Within DFT-PBE, fluorite-type CoSi2 (space group Fm-3m) (+2% uniaxial strain along [111]) is found to have a volume of 12.9 Å³ per atom. In the lab, unstrained CoSi2 (Fm-3m) shows a volume of 12.87 Å³/atom (diffraction). Within DFT-PBEsol, FeCo2Pd (space group P2/m, no. 10) is found to have a volume of 11.9 Å³ per atom. RbNiI3 (space group P63/mmc, no. 194) was studied in DFT-PBE, where its volume equals 38.2 Å³ per atom. Within DFT-PBE, ZnPb3 (space group P63/mmc, no. 194) is found to have a volume of 28.6 Å³ per atom. Within DFT-PBEsol, B2 FeAl (uniaxial [001] strain of -1%) is found to have a volume of 11.5 Å³ per atom. Experiment gives unstrained FeAl (Pm-3m) a volume of 12.32 Å³/atom (diffraction). Within DFT (LDA), RuO4 (space group C2/c, no. 15) ((100) plane strained biaxially by -0.75%) is found to have a volume of 12.8 Å³ per atom. Ba2SrTi3O9 (space group P4mm, no. 99) ((001) plane strained biaxially by -2.4%) was studied in DFT-PBEsol, where its volume equals 12.4 Å³ per atom. Within WC, Rb2NaSbI6 (space group P4/mmm, no. 123) is found to have a volume of 43.5 Å³ per atom.